According to MACE-MPA-0 (machine-learned potential), Ba2 Ge1 O6 Pb1 [P4/mmm, tetragonal] has an elastic modulus C44 of 67.66 GPa, a Poisson's ratio (Hill) of 0.255, a polycrystalline longitudinal sound velocity of 5.325 km/s, a speed of sound (shear waves, polycrystal) of 3.056 km/s and a Debye temperature from elastic constants of 414.6 K. According to optB88-vdW, L12 MnPt3 has an elastic modulus C44 of 110.6 GPa and a largest atomic spin magnetic moment of 3.887 μ_B. Experimentally, it has an ordered moment of 3.6 μB (for Mn, 77 K, neutron diffraction with magnetization). At the SevenNet-0 (machine-learned potential) level, Co4 Fe2 Ge1 In1 [R-3m, rhombohedral] shows an elastic modulus C44 of 33.87 GPa, a Poisson's ratio (Hill) of 0.403, a polycrystalline longitudinal sound velocity of 5.468 km/s, a speed of sound (shear waves, polycrystal) of 2.205 km/s and a Debye temperature from elastic constants of 320.5 K. According to SevenNet-0 (machine-learned potential), ordered Ta0.5Nb0.5C [P-6, hexagonal] has an elastic modulus C44 of 95.24 GPa. According to PET-OMat-S (machine-learned potential), ordered Nb0.5Ta0.5WMo2 [R-3m, rhombohedral] has an elastic modulus C44 of 115.3 GPa. According to PET-OMat-S (machine-learned potential), FeGa2S4 [P-42m] (remark: not the ground state) has an elastic modulus C44 of 33.59 GPa. According to MACE-MPA-0 (machine-learned potential), Cu1 Hg2 Mn1 [P4/mmm, tetragonal] has an elastic modulus C44 of 36.21 GPa, a Poisson's ratio (Hill) of 0.386, a polycrystalline longitudinal sound velocity of 3.008 km/s, a speed of sound (shear waves, polycrystal) of 1.296 km/s and a Debye temperature from elastic constants of 167.4 K. At the SevenNet-l3i5 (machine-learned potential) level, ordered Mg0.2Cd0.8O [P6_3mc, hexagonal] shows an elastic modulus C44 of 20.11 GPa. According to MACE-MPA-0 (machine-learned potential), O6 Pb1 Sr2 Ti1 [P4/mmm, tetragonal] has an elastic modulus C44 of 60.84 GPa, a Poisson's ratio (Hill) of 0.275, a polycrystalline longitudinal sound velocity of 6.088 km/s, a speed of sound (shear waves, polycrystal) of 3.393 km/s and a Debye temperature from elastic constants of 467.5 K. According to GFN1-xTB (tight binding), Ge5 Sn7 [P3m1, trigonal] has an elastic modulus C44 of 16.26 GPa, a Poisson's ratio (Hill) of 0.393, a Vickers hardness predicted by an empirical model of 1.976 GPa, a polycrystalline longitudinal sound velocity of 3.651 km/s, a speed of sound (shear waves, polycrystal) of 1.532 km/s and a Debye temperature from elastic constants of 166.7 K. At the PET-OMAD-S+D3(BJ) (machine-learned potential) level, C6 Pb1 Si5 [P3m1, trigonal] shows an elastic modulus C44 of 106.4 GPa. At the PET-OMat-S (machine-learned potential) level, C40 WSi2 shows an elastic modulus C44 of 121.9 GPa. According to GFN1-xTB (tight binding), hcp Ag [P63/mmc] has an elastic modulus C44 of 25.14 GPa, a Poisson's ratio (Hill) of 0.394, a polycrystalline longitudinal sound velocity of 3.937 km/s, a speed of sound (shear waves, polycrystal) of 1.648 km/s and a Debye temperature from elastic constants of 208.2 K. When Ag (Fm-3m) is measured, the Poisson's ratio is 0.367 (isotropic), the longitudinal speed of sound is 3.6 km/s (approximate) and the transverse speed of sound is 1.61 km/s (isotropic). When Ag (phase not stated) is measured, the Debye temperature is 216 K (from elastic constants, from sound speed). According to SevenNet-l3i5 (machine-learned potential), I2 Sr1 Zr1 [P-3m1, trigonal] has an elastic modulus C44 of 29.29 GPa, a Poisson's ratio (Hill) of 0.268, a polycrystalline longitudinal sound velocity of 3.500 km/s, a speed of sound (shear waves, polycrystal) of 1.970 km/s and a Debye temperature from elastic constants of 210.0 K. At the PET-OMAD-S (machine-learned potential) level, Pt8In2Sb [P4/mmm] shows an elastic modulus C44 of 70.77 GPa, a Poisson's ratio (Hill) of 0.366, a polycrystalline longitudinal sound velocity of 3.963 km/s, a speed of sound (shear waves, polycrystal) of 1.821 km/s and a Debye temperature from elastic constants of 238.7 K. According to PBEsol, Pt has an elastic modulus C44 of 80.79 GPa, a Poisson's ratio (Hill) of 0.391, a polycrystalline longitudinal sound velocity of 4.204 km/s, a speed of sound (shear waves, polycrystal) of 1.776 km/s and a Debye temperature from elastic constants of 242.4 K. When it is measured, the C44 is 76.5 GPa (single crystal, 300 K), the Poisson's ratio is 0.39 (298 K, annealed), the longitudinal speed of sound is 4.131 km/s (298 K, quasi-isotropic), the transverse speed of sound is 1730 m/s (293 K) and the Debye temperature is 240 K (low-temperature value). According to SevenNet-l3i5 (machine-learned potential), ordered Ga0.5Al0.5N [P3m1, trigonal] (on the lattice of InAlN2) has an elastic modulus C44 of 81.36 GPa, a Poisson's ratio (Hill) of 0.146, a polycrystalline longitudinal sound velocity of 7.475 km/s, a speed of sound (shear waves, polycrystal) of 4.813 km/s and a Debye temperature from elastic constants of 664.1 K. According to PET-OMat-S (machine-learned potential), ordered AlSb0.6As0.4 [I-4m2, tetragonal] has an elastic modulus C44 of 40.76 GPa, a Poisson's ratio (Hill) of 0.258, a Vickers hardness predicted by an empirical model of 4.788 GPa, a polycrystalline longitudinal sound velocity of 4.972 km/s, a speed of sound (shear waves, polycrystal) of 2.838 km/s and a Debye temperature from elastic constants of 311.4 K. According to MACE-MPA-0 (machine-learned potential), Hg5SeTe4 [R3m] has an elastic modulus C44 of 12.22 GPa. At the EAM (force field) level, Co1 Fe7 Ni5 Pt1 [P4mm, tetragonal] shows an elastic modulus C44 of 99.01 GPa, a Poisson's ratio (Hill) of 0.353, a polycrystalline longitudinal sound velocity of 4.608 km/s, a speed of sound (shear waves, polycrystal) of 2.194 km/s and a Debye temperature from elastic constants of 325.1 K. At the MACE-MPA-0 (machine-learned potential) level, WC-type MoC shows an elastic modulus C44 of 111.2 GPa, a Poisson's ratio (Hill) of 0.324, a polycrystalline longitudinal sound velocity of 8.020 km/s, a speed of sound (shear waves, polycrystal) of 4.096 km/s and a Debye temperature from elastic constants of 628.4 K. Experiment gives MoC (phase not stated) a Poisson's ratio of 0.2038 (298 K, sample density 7.60 g/cm3, not fully dense) and a Debye temperature of 620 K. According to MACE-MPA-0 (machine-learned potential), ordered Na0.5Li0.5Ni2O3 [P-3m1, trigonal] has an elastic modulus C44 of 57.38 GPa, a Poisson's ratio (Hill) of 0.304, a polycrystalline longitudinal sound velocity of 6.468 km/s, a speed of sound (shear waves, polycrystal) of 3.433 km/s and a Debye temperature from elastic constants of 537.0 K. At the PBEsol level, Cd1 Li1 Pt1 Sn1 [F-43m, cubic] shows an elastic modulus C44 of 56.34 GPa and a Poisson's ratio (Hill) of 0.363. At the MACE-MPA-0 (machine-learned potential) level, Ba2 Ga1 O6 Sb1 [P4/mmm, tetragonal] shows an elastic modulus C44 of 86.54 GPa, a Poisson's ratio (Hill) of 0.239, a polycrystalline longitudinal sound velocity of 5.779 km/s, a speed of sound (shear waves, polycrystal) of 3.386 km/s and a Debye temperature from elastic constants of 465.1 K.